DFT results

zincblende CdTe [F-43m, #216] was studied in DFT (PBEsol) (remark: without LO-TO splitting), where its top zone-centre optical mode equals 142 cm⁻¹. When it is measured, the highest zone-centre phonon is 141 cm⁻¹ (Raman scattering).
orthorhombic Co2NiSi6 [Cmcm, #63] was studied in MACE-MPA-0 (machine-learned potential), where its formation energy per atom equals -0.47 eV atom⁻¹.
Within rigid-ion Morse (force field), MgZnO2 [Pmn21] (+2% biaxial strain in the (001) plane, other dimensions held) is found to have a strain energy of 8.893 meV per atom and a direction-averaged in-plane stress σip (positive for tension) of 5.740 GPa.
hexagonal Ta2NbN3 [P63/mmc, #194] was studied in PET-OMat-S (machine-learned potential), where its formation energy per atom equals -0.96 eV atom⁻¹.
Within DFT (PBE), tetragonal MgRuSn4 [I4/mcm, #140] (ε_biax = +1.2% in the (001) plane) is found to have an average volume per atom of 22.7 Å³ per atom. When unstrained MgRuSn4 (I4/mcm) is measured, the volume is 21.21 Å³/atom (diffraction).
cubic AgW [Pm-3m, #221] was studied in DFT (PBE) (remark: without LO-TO splitting), where its top zone-centre optical mode equals 153 cm⁻¹.
monoclinic V2TaTiC4 [P2/c, #13] (ε_biax = -0.75% in the (100) plane) was studied in DFT (PBE), where its average volume per atom equals 9.7 Å³ per atom.
Within r²SCAN+rVV10, a 2D slab of ordered GeSe0.5Te0.5 is found to have a theoretical bandgap of 0.73 eV.
Within DFT (PBE), CdZnTe2 [P-4m2] (-1% biaxial strain in the (001) plane) (remark: doubtful) is found to have a mean high-frequency relative permittivity of 9.308 and a directionally averaged long-wavelength refractive index of 3.051.
Within DFT (PBE), monoclinic GeSiN2O [Cc, #9] is found to have a conduction-band effective mass of 0.44 mₑ.
A 2D slab of ordered SnS0.5Se0.5 (+1.6% in-plane uniaxial strain perpendicular to the shortest lattice vector) was studied in DFT (PBEsol), where its theoretical min. direct gap equals 1.180 eV.
rhombohedral ordered Ti0.5Hf0.5C [R-3m, #166] was studied in PET-OMAD-S (machine-learned potential), where its average volume per atom equals 11.1 Å³ per atom.